{"formula": "TaMoS2Se2", "sg": "#187", "case": "antimony dopant on a sulfur site, under -3% of biaxial strain in the (0001) plane (on the ordered crystal's own axes), 1 in 8", "xc": "PBE+D3(BJ)", "cell parameter a [angstrom]": 3.186, "c lattice constant [angstrom]": 12.54, "⟨d⟩ from the doped site to its 3 NNs [angstrom]": 2.747, "relative change in mean atomic volume [%]": 0.462}
{"formula": "Ga2AsSb", "sg": "R3m", "case": "neutral Ga vacancy (next to 4 As), 32-atom cell", "xc": "r2SCAN+D3(BJ)-ATM", "D(E) averaged from about 0.4 eV below to about 0.4 eV above E_F [states/eV per atom]": 0.233}
{"formula": "BeZnO2", "sg": "P3m1", "case": "(11-20) surface, 7.4 Å film", "xc": "HSE06@PBE", "IP [eV]": 7.48}
{"formula": "Ti2InN MAX phase", "case": "zinc dopant on an indium site, 25% Zn", "xc": "SCAN", "D(E) averaged from about 0.4 eV below to about 0.4 eV above E_F [states/eV per atom]": 0.456}
{"formula": "Fe4CoNi3", "sg": "#65", "xc": "DFT-PBEsol", "cell parameter a [angstrom]": 4.971, "cell length b [angstrom]": 6.962, "c lattice constant [angstrom]": 4.973}
{"formula": "Mg6S4SeTe", "sg": "#156", "case": "phosphorus dopant on a sulfur site (site 2 of 4), 1 in 16", "xc": "hybrid DFT (HSE06)", "theoretical largest energy gap near the Fermi level [eV]": 2.322, "theoretical E_LUMO − E_HOMO [eV]": 0.000}
{"formula": "(11-20) CaMg2Bi2 surface", "sg": "#164", "case": "4.8 Å film", "xc": "DFT-PBE", "IP [eV]": 4.52}
{"formula": "(100) TiSiGe surface", "sg": "#12", "case": "20.6 Å film", "xc": "DFT (r2SCAN)", "work function Φ [eV]": 4.19}
{"formula": "Ga4TeSe2S", "sg": "P3m1", "case": "neutral Ga-on-Te antisite, 32-atom cell", "xc": "r2SCAN+D3(BJ)", "remark": "doubtful: the moment doesn't fit the electron count, so bands are partly filled on this k-mesh", "total spin moment m_s of the cell [μB]": 0.778, "maximum local spin moment [μB]": 0.048}
{"formula": "(110) zincblende MgSe surface", "case": "6.3 Å film", "xc": "DFT-PBEsol", "surface energy σ [J/m2]": 0.53}
{"formula": "BiGaO3", "sg": "C2/m", "case": "(001) surface, 6.9 Å film", "xc": "DFT-PBE", "IP [eV]": 5.32}
{"formula": "In2TaSbO8", "sg": "#8", "xc": "SevenNet-0+D3(BJ) (machine-learned potential)", "θ_D^el [K]": 308.8}
{"formula": "AgTa2Sb3", "sg": "P-4m2", "case": "neutral Sb vacancy (5-fold site), 24-atom cell, from the pure elements", "xc": "PET-OMat-S (machine-learned potential)", "ΔE_f [eV]": 3.32}
{"formula": "InGa2AlO6", "sg": "#146", "case": "lead dopant on an indium site, 1 in 4", "xc": "DFT-PBE", "theoretical largest energy gap near the Fermi level [eV]": 1.353, "theoretical E_LUMO − E_HOMO [eV]": 0.000}
{"formula": "L10 PdPt", "sg": "P4/mmm", "case": "(101) surface, 11.2 Å film", "xc": "DFT (LDA)", "work function Φ [eV]": 5.79}
{"formula": "alpha-ZrNBr", "case": "neutral missing nitrogen atom, 24-atom cell", "xc": "r2SCAN+D3(BJ)", "mean radial shift ⟨Δr⟩ of the defect's first neighbours (negative if inward) [angstrom]": 0.056, "largest atomic shift in the host crystal [angstrom]": 0.107}
{"formula": "InGa3PBiSb2", "sg": "#8", "xc": "DFT (r2SCAN)", "D(E) averaged from about 0.4 eV below to about 0.4 eV above E_F [states/eV per atom]": 0.050}
{"formula": "(100) GeSc2Se2Te2 surface", "sg": "#44", "case": "8.4 Å film", "xc": "HSEsol", "CBM depth below vacuum [eV]": 3.81}
{"formula": "RuCoAl4", "sg": "#139", "xc": "DFT-PBE", "ρ [g/cm3]": 4.609, "average nearest-neighbour interatomic distance [angstrom]": 2.506, "average distance between Co and its 10 nearest neighbours [angstrom]": 2.554}
{"formula": "alpha-CsPbCl3", "measured": "volume = 35.22 Å³/atom (diffraction)", "xc": "DFT-PBEsol", "cell volume per atom [A^3/atom]": 35.4}
{"formula": "Al4TeSSe2", "sg": "#156", "xc": "PBE+D3(BJ)", "incompressibility [GPa]": 31}
{"formula": "Zn4TeSSe2", "sg": "#6", "xc": "PW91", "cell volume per atom [A^3/atom]": 24.5}
{"formula": "Ge6Si", "sg": "C2/m", "case": "Al substituting for Ge (site 3 of 6), 1 in 36", "xc": "PET-MAD-S 1.6 (machine-learned potential)", "substitution energy E_sub [eV]": -0.01}
{"formula": "HfWO4", "sg": "P21", "case": "(100) surface, 9.8 Å film", "xc": "SevenNet-0 (machine-learned potential)", "surface energy σ [J/m2]": 1.28}